Q: What does rev-vdW-DF2 give for Sn2P2Se6 (space group P21/c)?
A: The volume is 25.3 Å³/atom.
When it is measured, the volume is 25.23 Å³/atom (diffraction).